trigonal Cd₂SSe (space group P3m1, No. 156) by HSE03 → computed lowest direct band-gap energy E_dir 1.575 eV
KBiHf2O6 (space group Amm2) by MACE-MPA-0 (machine-learned potential) → bulk elastic modulus 135 GPa
MoS₄W, 2D sheet, in-plane strain: -1.5%, biaxial by HSE06@PBE → ionization energy 6.0 eV
monoclinic AlB₂N₂P (space group Cm, No. 8) by GGA-PBEsol → density 2.310 g/cm³, average nearest-neighbor distance ⟨dNN⟩ 1.542 Å, lattice parameter along the a axis 14.70 Å, cell length b 2.909 Å, lattice constant c 9.034 Å, β (conventional cell) 126.8 °
trigonal SSe₅V₂Zr (space group P3m1, No. 156), biaxially strained by -2.4% in the (0001) plane by r²SCAN → N(E) within ~0.2 eV of EF 0.393 states/eV per atom, spin polarization near the Fermi level 62.52 %, largest single-site spin moment (m_max) 1.302 μ_B
SnGeSi4N8 (space group Pm), +1% biaxial strain in the (001) plane by MACE-MPA-0 (machine-learned potential) → E_strained − E_unstrained 2.248 meV/atom, mean in-plane stress (negative in compression) 2.992 GPa
monoclinic C₄Si₃Ta (space group Cm, No. 8), biaxially strained by +1.5% in the (100) plane, cell otherwise fixed by GGA-PBE → average nearest-neighbor distance ⟨dNN⟩ 1.802 Å, shortest Ta–neighbor distance in the first coordination shell 2.179 Å, d_max from Ta to its first coordination shell 2.741 Å
orthorhombic CeO₆Th₂ (space group Immm, No. 71), -1.6% uniaxial deformation along [001] by r²SCAN+D4 (remark: doubtful) → hole effective mass mh* harmonically averaged over directions 1.286 m₀
NaN3 (space group C2/m), at 4.5 GPa by GGA-PBEsol → static relative permittivity 4 [expt.: NaN3 (R-3m) at ambient pressure: static permittivity 6.4]
rhombohedral AlAs₅Ga₄ (space group R3m, No. 160) by GGA-PBE → formation energy -0.4 eV per atom
tetragonal Cd₄PbS₄Se (space group I4̄m2, No. 119), biaxially strained by +3% in the (100) plane, cell otherwise fixed by LDA → average nearest-neighbor distance ⟨dNN⟩ 2.595 Å, shortest S–neighbor distance in the first coordination shell 2.553 Å, d_max from S to its first coordination shell 2.850 Å
YAl3N4 (space group P3m1) by HSE06@PBE → computed lowest direct band-gap energy E_dir 3.883 eV
orthorhombic Ba₃P₄ (space group Fdd2, No. 43) by GGA-PBEsol (remark: doubtful) → me* 0.85 m₀
orthorhombic NbS₈W₃ (space group Pmm2, No. 25), shear strain of +0.75% between the [100] and [001] directions by PBE+D3(BJ) → N(E) within ~0.4 eV of EF 0.229 states/eV per atom, E_strained − E_unstrained 0.271 meV/atom, shear stress τ 0.673 GPa
1T-Se₂Sn (space group P3̄m1, No. 164) by PBE+D3(BJ) → mean atomic volume 26 Å3/atom [expt.: volume 25.64 Å³/atom (diffraction)]
S₃SeW₂, 2D sheet by GGA-PBEsol (remark: doubtful) → ionization energy 5.4 eV
MgO (space group Fm-3m), +1.6% biaxial strain in the (111) plane by GGA-PBEsol → mean atomic volume 10 Å3/atom [expt.: unstrained MgO (Fm-3m): volume 9.34 Å³/atom (300 K, diffraction)]
tetragonal Ca₂MnO₆Ti (space group P4/mmm, No. 123), under an applied pressure of 8 GPa by LDA (remark: not the ground state) → largest single-site spin moment (m_max) 2.439 μ_B
tetragonal O₈PbSiZr₂ (space group I4̄m2, No. 119) by GGA-PBEsol → formation energy -2.6 eV per atom
RbAgS (space group I4/mmm) by SevenNet-0+D3(BJ) (machine-learned potential) → mean atomic volume 35 Å3/atom
trigonal C₃N₃Nb₄V₂ (space group P3m1, No. 156), biaxially strained by +1% in the (112̄0) plane by GGA-PBEsol → lattice parameter along the a axis 3.082 Å, lattice constant c 15.05 Å, density 7.465 g/cm³, average nearest-neighbor distance ⟨dNN⟩ 2.138 Å, shortest C–neighbor distance in the first coordination shell 2.044 Å, d_max from C to its first coordination shell 2.244 Å
S₃Y₂, 2D sheet, keeping the Y₂Se₃ lattice by HSE06@PBE → ionization energy 7.6 eV
cubic Hg₂Na (space group Fd3̄m, No. 227) by SevenNet-0 (machine-learned potential) → mean atomic volume 27 Å3/atom [expt.: Hg2Na (P6/mmm): volume 23.58 Å³/atom (diffraction)]
trigonal MoN₂W (space group P3m1, No. 156), biaxially strained by +2% in the (101̄0) plane, cell otherwise fixed by GGA-PBE → N(E) within ~0.2 eV of EF 0.732 states/eV per atom, E_strained − E_unstrained 19.91 meV/atom, mean in-plane stress (negative in compression) 12.95 GPa